{"compound": "trigonal RbCuScF₆", "space_group": "P312, #149", "system": "lattice fixed to that of RbCuAlF₆", "method": "DFT (PBEsol)", "computed energy band gap [eV]": 0.0}
{"compound": "C3H5N3O8", "space_group": "Cmc21", "method": "HSE06+D3(BJ)", "computed energy band gap [eV]": 5.6}
{"compound": "monoclinic KAgO₂", "space_group": "C2/c, #15", "method": "MGGAC", "computed energy band gap [eV]": 1.8}
{"compound": "2H-MoTe₂", "system": "sheared by +2.25% between the [1-100] and [0001] axes", "method": "hybrid DFT (HSE06)", "computed energy band gap [eV]": 1.2, "experiment": "unstrained MoTe2 (2H, P63/mmc): band gap = 1.0 eV (bulk, indirect)"}
{"compound": "monoclinic Zr₂CoNiSi₂", "space_group": "C2/m, #12", "system": "+1.5% uniaxial deformation along [100], cell otherwise fixed", "method": "hybrid DFT (HSE06)", "computed energy band gap [eV]": 0.0}
{"compound": "scheelite ScVO₄", "method": "DFT (LDA)", "computed energy band gap [eV]": 2.5, "experiment": "ScVO4 (I41/amd): optical gap = 3.49 eV (77 K, lowest band of the luminescence excitation spectrum)"}
{"compound": "monoclinic C₅H₅NO₃S", "space_group": "P2₁/c, #14", "system": "under 6 GPa", "method": "r²SCAN+D3(BJ)", "computed energy band gap [eV]": 3.1}
{"compound": "tetragonal PdPt₂Al", "space_group": "P4/mmm, #123", "method": "DFT (PBEsol)", "computed energy band gap [eV]": 0.0}
{"compound": "monoclinic SrMg₂Ti₂O₇", "space_group": "Cm, #8", "method": "DD-RSH-CAM", "computed energy band gap [eV]": 5.1}
{"compound": "trigonal AgHg₂LaBi₂", "space_group": "P-3m1, #164", "method": "DFT (r2SCAN)", "computed energy band gap [eV]": 0.0}
{"compound": "RaCrS2", "space_group": "P4/nmm", "system": "spins alternating (110) planes", "method": "hybrid DFT (HSE06)", "computed energy band gap [eV]": 1.7}
{"compound": "CaPdP", "space_group": "P63/mmc", "system": "-2% biaxial strain in the (10-10) plane", "method": "rMS-RPBEl", "computed energy band gap [eV]": 0.0}